MgSiO₃ (Pmma)
functional: HSE06
calculated minimum direct band gap: 6.59 eV
experiment: MgSiO3 (enstatite, Pbca): band gap 8.8 eV (300 K, normal-incidence specular reflectance)

ZnBe₃Se₄ (P4̄3m)
functional: HSE06
calculated minimum direct band gap: 3.56 eV

BiAl(BO₃)₂ (C2)
functional: HSE06
calculated minimum direct band gap: 6.03 eV

trogtalite (CoSe₂), double counting: fixed, bands: r2scan, kelvin: 600
functional: r2SCAN+DMFT at 600 K with a fixed double counting, paramagnetic
charge gap of the paramagnetic DMFT solution: 0.0 eV
maximum persistent local moment μ_loc (one Cartesian component, paramagnetic DMFT): 0.57 μ_B
max. local √⟨m_z²⟩ (DMFT): 1.44 μ_B
experiment: CoSe2 (Pa-3): band gap 0 eV (a metal, no gap)

KV₃Si₆O₁₇ (Cc)
functional: r2SCAN+U+rVV10
V/N: 16.1 A^3/atom

Sc₂WOs₄IrB₂ (P4/mbm)
functional: r²SCAN
bulk modulus B: 290 GPa

Zn7Fe22O40 (Cm)
functional: r2SCAN+U
formation energy from the elements: -1.67 eV per atom

CuIn₂WO₄ (P1̄)
functional: r²SCAN
magnetic moment: 0.00 μB per atom